- Pt2Co5Ni3 (space group No. 156): r2SCAN meta-GGA density 12.01 g/cm³, avg. NN distance rNN 2.473 Å, a-axis lattice constant 2.589 Å, unit cell dimension c 20.50 Å, average distance from the Pt site to its 12 nearest neighbors 2.630 Å
- LaRuZn4 (space group F-43m): rVV10 formation energy -0.19 eV/atom
- Co6PtGe4 (space group No. 156), under biaxial strain of +1.5% in the (0001) plane: DFT (PBEsol) net magnetization 0.33 μ_B/atom
- TaMo3 (space group No. 225): DFT (PBEsol) formation energy -0.12 eV/atom
- NbAg3Zn2 (space group No. 123): PET-OMat-S (machine-learned potential) formation energy 0.05 eV/atom
- MgScAlHfO6 (space group No. 146): DFT (PBEsol) hole effective mass mh* harmonically averaged over directions 1.505 mₑ, VRH shear modulus G 90.79 GPa, Hill-averaged Young's modulus 234.2 GPa, elastic tensor component C11 339.8 GPa, elastic tensor component C12 149.8 GPa
- Mg3Cu4In (space group No. 139): DFT (PBEsol) density of states N(E) averaged over approximately EF ± 0.2 eV 0.234 states/eV per atom, VRH shear modulus G 47.73 GPa, Hill-averaged Young's modulus 120.6 GPa, elastic tensor component C11 170.1 GPa, elastic tensor component C12 16.39 GPa, elastic tensor component C13 69.39 GPa
- SiCl4 (space group No. 217), at 0.5 GPa: HSE06+D3 volume per atom 32.7 Å³/atom
- MgNi2 (space group No. 227): WC formation energy -0.22 eV/atom; vs lab value: MgNi2 (P63/mmc): formation enthalpy -55.26 kJ/mol (calorimetry)
- AlP (space group No. 216), in the AlAs lattice: r2SCAN meta-GGA avg. NN distance rNN 2.459 Å, average distance from the P site to its 4 nearest neighbors 2.459 Å
- HfSn2 (space group No. 63), under +1.5% shear between [001] and [010]: DFT-LDA calculated band gap Eg 0.00 eV
- Sn4Se3Te, sheet: DFT (PBEsol) (remark: doubtful) hole effective mass mh* harmonically averaged over directions 0.068 mₑ